Am (P63/mmc): theory against experiment

Volume
- lab: 29.40 Å³/atom (diffraction)
- calculated, r2SCAN: 33.76 Å³/atom

Debye temperature
- lab: 121 K (calorimetric)
- calculated, r2SCAN: 109 K

Band gap
- lab: 0 eV (a metal, no gap)
- calculated, r2SCAN: 0.00 eV

Density
- lab: 13.787 g/cm³
- calculated, r2SCAN: 11.96 g/cm³

Cohesive energy
- lab: 284 kJ/mol, or 2.94 eV per atom (atomisation enthalpy)
- calculated, r2SCAN: 2.29 eV/atom

Bulk modulus
- lab: 30 GPa
- calculated, r2SCAN: 22.7 GPa